Calculated properties

In the lab, Ni3Fe (Pm-3m) shows an ordered moment of 2.75 μB (for Fe, neutron diffraction). hexagonal Ni-Fe compound Ni3Fe (P63/mmc) was studied in DFT (PBEsol), where its DOS near EF (about ±0.2 eV) equals 0.802 states/eV per atom, its spin polarisation near the Fermi level equals -58.84 %, its Hill-averaged shear modulus GH equals 99.48 GPa, its VRH Young's modulus equals 260.3 GPa, its max. atomic spin moment ms equals 2.803 Bohr magnetons and its ΔE relative to Pm-3m equals 7.76 meV atom⁻¹.